Simulation summary

Within HSEsol, BaKB5O9 [No. 14] is found to have an E_form of -2.72 eV per atom.

Within HSE06 hybrid DFT, CoSb3 [No. 204] is found to have an aggregate shear modulus of 69.6 GPa, an E (polycrystalline average) of 167 GPa, a ν_iso of 0.203, a stiffness matrix element C11 of 209 GPa, a stiffness matrix element C12 of 36.7 GPa and a stiffness matrix element C13 of 36.7 GPa. In the lab, CoSb3 (Im-3) shows a shear modulus of 60 GPa (skutterudite, 298 K, 99% dense), a Young's modulus of 136 GPa (skutterudite, 298 K, 99% dense) and a Poisson's ratio of 0.23 (skutterudite, 298 K, 99% dense).

Gd5Si3 [No. 193] was studied in GGA-PBEsol, where its E_form equals -0.70 eV per atom.

Within revTPSS, clathrate-I Cu3Ba4Ge20 is found to have an E_form of -0.33 eV per atom.

Within HSE06 hybrid DFT, InF3 [No. 167] is found to have a cell volume per atom of 16.4 Å³/atom. In experiments on it, the volume is 15.19 Å³/atom (diffraction).

Within revPBE+D3, K3Mo10O30 [C2/m] is found to have a total magnetic moment per atom of 0.00 μB per atom.

Al3SrLiN4 [No. 2] was studied in revPBE, where its length of lattice vector a equals 5.917 Å, its unit-cell edge length b equals 7.577 Å, its lattice parameter c equals 10.049 Å, its unit-cell parameter α equals 83.68 deg, its unit-cell angle β equals 76.84 deg and its angle between the a and b axes equals 79.61 deg.

Within r²SCAN+rVV10, La2O2Te [No. 139] is found to have an E_form of -3.34 eV per atom.

Within vdW-DF2, WOCl4 [I4] is found to have a cell volume per atom of 25.1 Å³/atom. In experiments on it, the volume is 23.94 Å³/atom (diffraction).

α-NbO2 [No. 88] was studied in GGA-PBE, where its length of lattice vector a equals 13.785 Å and its lattice parameter c equals 6.046 Å. Experiment gives it a = 13.7, c = 5.987 Å (diffraction).

Within r²SCAN0, diopside (MgCaSi2O6) is found to have an aggregate shear modulus of 77.1 GPa, an E (polycrystalline average) of 191 GPa, a ν_iso of 0.237, a stiffness matrix element C11 of 223 GPa, a stiffness matrix element C12 of 78.1 GPa and a stiffness matrix element C13 of 61.8 GPa. Measurements on it find a shear modulus of 73 GPa (powder, ultrasonic interferometry), a Young's modulus of 170 GPa (diopside, sintered bioceramic) and a Poisson's ratio of 0.25 (diopside, isotropic Voigt-Reuss-Hill average from single-crystal elastic constants).

γ-AlTi [No. 123] was studied in B3LYP (remark: in its own antiferromagnetic order), where its total magnetic moment per atom equals 0.00 μB per atom.

Within r2SCAN meta-GGA, β-FeNaO2 is found to have a length of lattice vector a of 5.680 Å, a unit-cell edge length b of 7.083 Å and a lattice parameter c of 5.385 Å. Experiment gives it a = 5.672, b = 7.136, c = 5.377 Å (diffraction, on the paper's own axes).

Within BLYP, fcc Cu is found to have a length of lattice vector a of 3.702 Å. Experimentally, Cu (Fm-3m) has a = 3.615 Å (fcc, precise measurement).

Within PBE0, Pt3Ta [No. 11] is found to have a length of lattice vector a of 4.890 Å, a unit-cell edge length b of 5.548 Å, a lattice parameter c of 9.300 Å and a unit-cell angle β of 100.76 deg.

rock-salt TiN [Fm-3m] was studied in r²SCAN+rVV10 (remark: the same as its TO mode, since it is a metal in this method), where its Γ-point LO phonon wavenumber equals 531 cm-1.

zinc-blende GaAs was studied in HSEsol, where its high-frequency dielectric constant equals 10.8. When GaAs (F-43m) is measured, the electronic permittivity is 10.92.

Within B3LYP, ZnErCsSe3 [No. 63] (remark: 4f levels left out) is found to have a computed E_gap of 3.43 eV. Experiment gives it an optical gap of 2.56 eV (for the face normal to the 10.9 Å axis, at an unstated temperature, by optical absorption, on a single crystal).

GaF3 [No. 167] was studied in RPBE, where its E_form equals -2.48 eV per atom. When it is measured, the formation enthalpy is -1174.9 kJ/mol (298 K).

Within BLYP, cubic Na2S is found to have an incompressibility of 26 GPa. Experiment gives Na2S (Fm-3m) a bulk modulus of 49.4 GPa (antifluorite, isothermal, literature value used as model input).

Within r²SCANh, matlockite-type PbBrF is found to have a computed E_gap of 3.56 eV.

Within B3LYP, CdK3B5O10 [No. 14] (r²SCAN-relaxed geometry) (remark: it relaxed far from the starting structure) is found to have a computed E_gap of 5.93 eV.

Within GGA-PBEsol, L12 Pd3Y is found to have a cell volume per atom of 16.7 Å³/atom. Experimentally, Pd3Y (Pm-3m) has a volume of 16.83 Å³/atom (diffraction).

Pb [Fm-3m] was studied in PBE0, where its incompressibility equals 45 GPa. In the lab, Pb (Fm-3m) shows a bulk modulus of 42 GPa (298 K).

Within revTPSS, alpha-V2O5 [Pmmn] is found to have a length of lattice vector a of 3.571 Å, a unit-cell edge length b of 11.567 Å and a lattice parameter c of 4.412 Å. In experiments on V2O5 (Pmmn), a = 3.571, b = 11.544, c = 4.383 Å (diffraction, on the paper's own axes).

Within optB88-vdW, lacunar spinel Mo4GaS8 [No. 216] is found to have an E_form of -0.88 eV per atom.

O'3-NaNiO2 [C2/m] was studied in HSE06 hybrid DFT, where its incompressibility equals 127 GPa. When NaNiO2 (C2/m) is measured, the bulk modulus is 119.6 GPa (monoclinic Jahn-Teller distorted layered, 290 K, high-pressure neutron powder diffraction).

Within r2SCAN meta-GGA, YAg [Pm-3m] is found to have a cell volume per atom of 23.8 Å³/atom. When it is measured, the volume is 23.70 Å³/atom (diffraction).

Within r²SCAN, corrected for spin-orbit coupling, InHf2C MAX phase [No. 194] is found to have an E_form of -0.82 eV per atom.

Within B3LYP, chalcopyrite CdSiAs2 [No. 122] is found to have a computed smallest direct band-gap energy Eg,dir of 1.27 eV. Experiment gives it a band gap of 1.55 eV (chalcopyrite).

β-brass (ZnCu) was studied in GGA-PBE, where its stiffness matrix element C33 equals 122 GPa, its stiffness matrix element C44 equals 86.7 GPa and its stiffness matrix element C66 equals 86.7 GPa. Experimentally, it has a C44 of 82.4 GPa (298 K, adiabatic).

tetragonal Mo2N was studied in BEEF-vdW, where its E_form equals -0.20 eV per atom. In experiments on it, the formation enthalpy is -69.61 kJ/mol (powder, 298 K, combustion calorimetry).